Calculated properties

Sr2Cu3O4I2 (space group I4/mmm)
functional: r2SCAN+rVV10
formation enthalpy: -1.54 eV/atom

Ir2NbGa (space group P63/mmc)
functional: DFT-PBE
ρ: 14.04 g cm⁻³
signed distance to the hull of all other phases (positive above): 50 meV atom⁻¹
cohesive energy: 6.55 eV/atom
density of states at the Fermi energy: 0.54 per eV per atom

NiSnF6 (space group R-3)
functional: DFT (r2SCAN)
average volume per atom: 12.9 A^3/atom
lab value: volume 13.18 Å³/atom (diffraction)

AgZnPS4 (space group Pna21)
functional: DFT (r2SCAN)
formation enthalpy: -0.47 eV/atom

CoScTaO5 (space group Cmc21)
functional: DFT-PBE
average volume per atom: 12.9 A^3/atom

Ta4VSiB2 (space group I4/mcm)
functional: DFT-PBE
magnetization M: 0.00 Bohr magnetons per atom

LuCo3 (space group R-3m)
functional: DFT (r2SCAN)
maximum local magnetic moment: 1.85 μ_B
magnetization: 0.88 T
abs((N_↑ − N_↓)/(N_↑ + N_↓)) at E_F: 63 %
magnetic energy difference ΔE = E_other − E_FM (lowest-energy other order): 70 meV per magnetic atom

Os2Al3 (space group I4/mmm)
functional: DFT-PBE
average volume per atom: 13.9 A^3/atom

CsP2O4N (space group Cm)
functional: hybrid DFT (HSE06)
theoretical smallest direct gap: 6.89 eV

Hf2BI (space group P63/mmc)
functional: DFT (r2SCAN)
magnetization M: 0.00 Bohr magnetons per atom

PbLu2Se4 (space group P2/m)
functional: r2SCAN+rVV10
ρ: 7.30 g cm⁻³
signed distance to the hull of all other phases (positive above): 32 meV atom⁻¹
cohesive energy: 4.93 eV/atom
lab value: PbLu2Se4 (orthorhombic, Pnma): density 7.8206 g/cm³ (calculated from X-ray cell)

LaF3 (space group Pmmn)
functional: DFT (r2SCAN)
ρ: 6.41 g cm⁻³
lab value: LaF3 (hexagonal, P-3c1): density 5.9 g/cm³ (298 K)

Y(OH)F2·H2O (space group Pbcm)
functional: DFT (r2SCAN)
electronic contribution to the dielectric constant from r2SCAN: 2.48

VO2F (space group Pmmn)
functional: r2SCAN+rVV10
magnetization M: 0.00 Bohr magnetons per atom

MgBe2BP2O8(PO4) (space group C2)
functional: hybrid DFT (HSE06)
theoretical smallest direct gap: 8.01 eV
ρ: 2.73 g cm⁻³
signed distance to the hull of all other phases (positive above): 9 meV atom⁻¹

LiAcSe2 (space group R-3m)
functional: DFT (r2SCAN)
magnetization M: 0.00 Bohr magnetons per atom

Li2Cu (space group Ibam)
functional: r2SCAN+rVV10
theoretical E_g: 0.00 eV

RbV3O6 (space group P21/m)
functional: r2SCAN+U
remark: the magnetic order is undecided
maximum local magnetic moment: 1.38 μ_B
magnetization: 0.31 T
magnetic energy difference ΔE = E_other − E_FM (lowest-energy other order): 0.0 meV per magnetic atom

Pd6AuBi (space group Fm-3m)
functional: hybrid DFT (HSE06)
theoretical E_g: 0.00 eV

TaOsSi (space group Pnma)
functional: DFT (r2SCAN)
shear elastic modulus: 124.8 GPa
Young's modulus: 326 GPa

BiBO3 (space group R-3c)
functional: hybrid DFT (HSE06)
theoretical E_g: 3.72 eV

ZrTiTe4 (space group P2/m)
functional: r2SCAN+D4
formation enthalpy: -0.93 eV/atom

NaCuFe2Se4 (space group Cm)
functional: DFT (r2SCAN)
maximum local magnetic moment: 3.41 μ_B
magnetization: 0.00 T
magnetic energy difference ΔE = E_other − E_FM (lowest-energy other order): -390 meV per magnetic atom

Nb7Cu6 (space group R-3m)
functional: DFT (r2SCAN)
average volume per atom: 15.0 A^3/atom